{"formula": "LiGa2Al3O8", "sg": "P4332, no. 212", "case": "neutral O vacancy", "xc": "r²SCAN", "net moment change per monovacancy (ΔM_vac) [μ_B]": 0.00}
{"formula": "vanadium diboride", "sg": "C2/m, no. 12", "xc": "r²SCAN", "mean atomic volume [Å^3/atom]": 8, "lab value": "VB2 (P6/mmm): volume 7.93 Å³/atom (295 K, diffraction)"}
{"formula": "Nb2Mn2FeAl", "sg": "Cmcm, no. 63", "xc": "r²SCAN", "mean atomic volume [Å^3/atom]": 14}
{"formula": "NaBr", "sg": "F-43m", "xc": "r2SCAN+rVV10", "density ρ [g/cc]": 2.50, "formation energy ΔEcp relative to the most competing phases [meV/atom]": 129, "energy of cohesion [eV per atom]": 2.98, "lab value": "NaBr (Fm-3m): cohesive energy 138.6 kcal/mol, or 3.005 eV per atom; NaBr (cubic, Fm-3m): density 3.203 g/cm³ (298 K)"}